## bcc palladium
PBEsol results
calculated density: 12.00 g/cm3
mean nearest-neighbor separation: 2.674 angstrom
a: 3.088 angstrom
Pd-site bond length averaged over the 8 nearest neighbours: 2.674 angstrom
expt.: Pd (fcc, Fm-3m): density 12.01 g/cm³ (298 K)

## W3MoSe2Te6 (Pm), -1.5% biaxial strain in the (001) plane
r2SCAN+D3(BJ) results
a: 6.055 angstrom
cell parameter along the b axis: 3.393 angstrom
c lattice constant: 14.12 angstrom
calculated density: 8.997 g/cm3
mean nearest-neighbor separation: 2.673 angstrom
shortest bond length from Te to its first coordination sphere: 2.690 angstrom

## V3W (#225)
PBEsol results
min. optical phonon freq. at Γ (imag. as negative): 207.5 cm-1

## ordered AlP0.5As0.5 (#160), under an applied pressure of 4 GPa
PBE results
volume change: -4.732 %

## O9Pb3Sn2Zr (#25)
HSE06@PBE results
calculated E_gap: 3.11 eV

## GeLi4MgO4 (#12), under an applied pressure of 5 GPa
LAK results
calculated lowest direct band-gap energy E_dir: 2.152 eV

## manganese(II) chloride (#12)
HSEsol results
maximum local spin moment: 4.499 μB

## ordered Y3Ga0.5Al0.5C (#123)
r²SCAN results
calculated E_gap: 0.00 eV

## Ag3In3PbSb (#6)
PET-MAD-S 1.6 (machine-learned potential) results
min. optical phonon freq. at Γ (imag. as negative): 28.12 cm-1

## Ga2RuSc4Zn (#166), under uniaxial strain of -0.75% in the [0001] direction
PET-OMAD-S (machine-learned potential) results
mean atomic volume: 17.4 Å^3/atom

## zincblende boron nitride, under biaxial strain of +1% in the (001) plane
LDA results
relative permittivity ε_r (electronic contribution, averaged over directions): 4.560
mean long-wavelength refractive index: 2.135
double refraction (n_e − n_o): -0.014
expt.: unstrained BN (F-43m): electronic permittivity 4.5; unstrained BN (cubic, F-43m): refractive index 2.12; unstrained BN (hexagonal layered (hBN), P63/mmc): size of the birefringence 0.9 (single crystal, at 250 nm, optically negative, imaging spectroscopic ellipsometry)

## Mo3ReS8 (#187)
r²SCAN results
total magnetic moment per atom: 0.07 μB/atom

## ordered Ga1.5Al0.5O3 (#8), under biaxial strain of +1% in the (100) plane
PBE results
CBM effective mass: 0.26 m_e

## rutile titanium dioxide (#136)
PW91 results
remark: doubtful
CBM effective mass: 0.87 m_e
expt.: TiO2 (anatase, I41/amd): electron mass 1 m_e (single crystal)

## ordered KTa0.5Nb0.5O3 (#225)
AM05 results
calculated lowest direct band-gap energy E_dir: 1.750 eV

## CdNb2O7Zn (#74)
r²SCAN results
mean atomic volume: 12.3 Å^3/atom

## Na2SrSnO4 (P-6m2), -1.6% uniaxial strain along [0001]
PBE results
average Poisson strain: 0.290 %

## ordered ZnTe0.75S0.25 (#215), under biaxial strain of -2.4% in the (001) plane
PBEsol results
remark: doubtful
CBM effective mass: 0.25 m_e

## NaLiGe2Ta2O10 (C2), at 4 GPa
HSE06@PBE results
calculated lowest direct band-gap energy E_dir: 5.411 eV

## CuLiS (#216), under an applied pressure of 4 GPa
GW (G0W0 from PBE) results
calculated E_gap: 1.67 eV
expt.: CuLiS (phase not stated): optical gap 2.5 eV (forbidden direct transition assumed, sputtered film, optical transmission and reflection)

## ordered ZnS0.5Se0.5 (#160)
Stillinger-Weber (force field) results
Hill shear modulus: 34.29 GPa
E_VRH: 90.49 GPa
total energy with respect to the Cm structure: 3.32 meV per atom

## CdCl2-type nickel chloride, under biaxial strain of -2% in the (0001) plane
LDA results
min. optical phonon freq. at Γ (imag. as negative): 186.9 cm-1

## ordered Sn0.2Si0.8C (#119), applied [100]–[001] shear of +5.4%
PBE results
min. optical phonon freq. at Γ (imag. as negative): 138.4 cm-1

## antimony trisulfide (#166)
PET-OMat-S+D3(BJ) (machine-learned potential) results
bulk modulus: 39 GPa
expt.: Sb2S3 (Pnma): bulk modulus 27.2 GPa (300 K, synchrotron powder XRD)

## S4Se2Sn2Ti (#164)
PET-MAD-S 1.6+D3(BJ) (machine-learned potential) results
min. optical phonon freq. at Γ (imag. as negative): 20.89 cm-1

## alpha-manganese sulfide, under an applied pressure of 3 GPa
revPBE results
remark: not the ground state
mean atomic volume: 16.6 Å^3/atom
expt.: MnS (Fm-3m) at ambient pressure: volume 17.82 Å³/atom (diffraction)

## Ge2InGaTe5 (P3m1)
LDA results
mean atomic volume: 26.9 Å^3/atom

## Li4Na3O6V (#146)
r²SCAN results
maximum local spin moment: 0.000 μB

## Ti8Al4CN3 (P-3m1), +1.5% biaxial strain in the (10-10) plane
PBE results
density of states within about 0.4 eV of the Fermi energy: 0.465 states/eV per atom
energy difference ΔE with respect to the unstrained lattice: 6.095 meV per atom
⟨σ_∥⟩ (tension positive): 4.801 GPa

## lutetium niobate (#115)
MACE-MPA-0 (machine-learned potential) results
remark: without LO-TO splitting
highest phonon wavenumber at q = 0 (without LO–TO splitting): 629 cm-1

## AlInN3Y (#156)
PBEsol results
min. optical phonon freq. at Γ (imag. as negative): 105.6 cm-1
relative permittivity ε_r (electronic contribution, averaged over directions): 8.358

## rhombohedral bismuth ferrite, under biaxial strain of -1.5% in the (0001) plane
PBEsol results
total magnetic moment per atom: 0.00 μB/atom
expt.: BiFeO3 (perovskite): saturation moment per atom 0.01 μB (in a saturating field, 5 K, weak ferromagnetism of canted antiferromagnet, epitaxial film, SQUID magnetometry)